- LiCrSi2O6 (space group C2/c): r²SCAN+U (remark: the magnetic order is undecided) maximum local magnetic moment 2.40 Bohr magnetons, magnetization 0.00 T, energy by which FM order is favored over the best competing order 0.0 meV per magnetic atom [lab value: LiCrSi2O6 (monoclinic pyroxene, low-temperature, P21/c): ordered moment 2.06 μB (powder, for Cr, neutron diffraction)]
- MgCr2S4 (space group Fd-3m): DFT-r2SCAN maximum local magnetic moment 2.80 Bohr magnetons, magnetization 0.53 T, energy by which FM order is favored over the best competing order 9 meV per magnetic atom
- RhPt3 (space group I4/mmm): DFT-r2SCAN maximum local magnetic moment 0.98 Bohr magnetons, magnetization 0.40 T, magnitude of the spin polarization at the Fermi level 7 %, energy by which FM order is favored over the best competing order 48 meV per magnetic atom
- Sr4Zn3Ga (space group Pm): DFT-r2SCAN maximum local magnetic moment 0.04 Bohr magnetons, magnetization 0.02 T, magnitude of the spin polarization at the Fermi level 25 %
- ScNiH3 (space group Cmcm): DFT-r2SCAN (remark: the magnetic order is undecided) maximum local magnetic moment 0.49 Bohr magnetons, magnetization 0.20 T, magnitude of the spin polarization at the Fermi level 41 %, energy by which FM order is favored over the best competing order 2 meV per magnetic atom
- Mg3IrO6 (space group R3): DFT-r2SCAN (remark: the magnetic order is undecided) maximum local magnetic moment 1.14 Bohr magnetons, magnetization 0.00 T
- Zr3WN4 (space group Pm-3m): DFT-r2SCAN maximum local magnetic moment 0.27 Bohr magnetons, magnetization 0.06 T, magnitude of the spin polarization at the Fermi level 8 %, energy by which FM order is favored over the best competing order 8 meV per magnetic atom
- BaEr2NiO5 (space group Immm): r²SCAN+U (remark: 4f moments left out) maximum local magnetic moment 1.60 Bohr magnetons, magnetization 0.00 T, energy by which FM order is favored over the best competing order -60 meV per magnetic atom [lab value: ordered moment 7.9 μB (for Er, 4 K, neutron powder diffraction)]
- Ni2Ge3O8 (space group C2/m): r²SCAN+U maximum local magnetic moment 1.68 Bohr magnetons, magnetization 0.00 T, energy by which FM order is favored over the best competing order -2.1 meV per magnetic atom
- NpNbO4 (space group C2/c): DFT-r2SCAN maximum local magnetic moment 3.38 Bohr magnetons, magnetization 0.00 T, energy by which FM order is favored over the best competing order -5 meV per magnetic atom
- Cu5V2O10 (space group P-1): r²SCAN+U (remark: the magnetic order is undecided) maximum local magnetic moment 0.70 Bohr magnetons, magnetization 0.00 T, energy by which FM order is favored over the best competing order -19 meV per magnetic atom
- Cu3MgFe2O8 (space group R-3m): DFT-r2SCAN maximum local magnetic moment 3.49 Bohr magnetons, magnetization 0.41 T, magnitude of the spin polarization at the Fermi level 100 %, energy by which FM order is favored over the best competing order -249 meV per magnetic atom
- Ba4FeTaO8 (space group Cmmm): r²SCAN+U maximum local magnetic moment 4.00 Bohr magnetons, magnetization 0.00 T, energy by which FM order is favored over the best competing order -13 meV per magnetic atom
- GdHfF7 (space group P21): r²SCAN+rVV10 (remark: the magnetic order is undecided) maximum local magnetic moment 6.84 Bohr magnetons, magnetization 0.00 T, energy by which FM order is favored over the best competing order 0.0 meV per magnetic atom
- Li5Ni2Fe5O12 (space group C2): DFT-r2SCAN maximum local magnetic moment 3.88 Bohr magnetons, magnetization 0.49 T, energy by which FM order is favored over the best competing order -109 meV per magnetic atom
- CuMg2V2O8 (space group P21/c): r²SCAN+rVV10 (remark: the magnetic order is undecided) maximum local magnetic moment 0.67 Bohr magnetons, magnetization 0.08 T, energy by which FM order is favored over the best competing order 0.0 meV per magnetic atom
- Dy3Co6Ge5 (space group Immm): DFT-r2SCAN (remark: 4f moments left out) maximum local magnetic moment 1.82 Bohr magnetons, magnetization 0.00 T, magnitude of the spin polarization at the Fermi level 0.00 %, energy by which FM order is favored over the best competing order -43 meV per magnetic atom
- beta-Sr2CrO4: r²SCAN+U (remark: the magnetic order is undecided) maximum local magnetic moment 1.52 Bohr magnetons, magnetization 0.00 T, energy by which FM order is favored over the best competing order -1 meV per magnetic atom
- ZrMnSi2 (space group Pbam): DFT-r2SCAN maximum local magnetic moment 2.50 Bohr magnetons, magnetization 0.00 T, magnitude of the spin polarization at the Fermi level 0.00 %, energy by which FM order is favored over the best competing order -41 meV per magnetic atom
- Ti6In2O (space group C2/m): DFT-r2SCAN maximum local magnetic moment 0.51 Bohr magnetons, magnetization 0.00 T, magnitude of the spin polarization at the Fermi level 0.00 %, energy by which FM order is favored over the best competing order -19 meV per magnetic atom
- PdCr2O6 (space group P42/mnm): r²SCAN+U maximum local magnetic moment 1.85 Bohr magnetons, magnetization 0.53 T, magnitude of the spin polarization at the Fermi level 100 %, energy by which FM order is favored over the best competing order 4 meV per magnetic atom
- Sr2Ni5Cu12 (space group R-3m): DFT-r2SCAN maximum local magnetic moment 0.40 Bohr magnetons, magnetization 0.05 T, magnitude of the spin polarization at the Fermi level 9 %, energy by which FM order is favored over the best competing order 7 meV per magnetic atom
- Ge2VO6 (space group C2/c): r²SCAN+U maximum local magnetic moment 0.80 Bohr magnetons, magnetization 0.10 T, energy by which FM order is favored over the best competing order 1 meV per magnetic atom
- Li3FeSi2O7 (space group P63): DFT-r2SCAN maximum local magnetic moment 4.01 Bohr magnetons, magnetization 0.14 T, energy by which FM order is favored over the best competing order -7 meV per magnetic atom